DFT results

Within PBE+D3(BJ), GaIn₃Se₃Te (space group P3m1, trigonal) is found to have a cell volume per atom of 29 Å³/atom.
Within vdW-DF-C09, TiHfSr₂O₆ (space group Fm3̄m, cubic) is found to have a cell volume per atom of 13 Å³/atom.
S phase (Al₂CuMg) was studied in PBEsol, where its cell volume per atom equals 16 Å³/atom. Measurements on it find a volume of 16.55 Å³/atom (diffraction).
Pd₃PtSi₄ (space group Cmc2₁, orthorhombic) was studied in PET-OMat-S (machine-learned potential), where its cell volume per atom equals 15 Å³/atom.
Ga₂In₂TeS₃ (space group R3m, rhombohedral) was studied in PBE+D3(BJ), where its cell volume per atom equals 26 Å³/atom.
RuNiGe2 (space group P21) was studied in PBE, where its cell volume per atom equals 14 Å³/atom.
Hf₃GeO₈ (space group C2/m, monoclinic) was studied in PBE, where its cell volume per atom equals 12 Å³/atom.
YScO₃ (space group R32, rhombohedral) was studied in PBEsol, where its cell volume per atom equals 13 Å³/atom.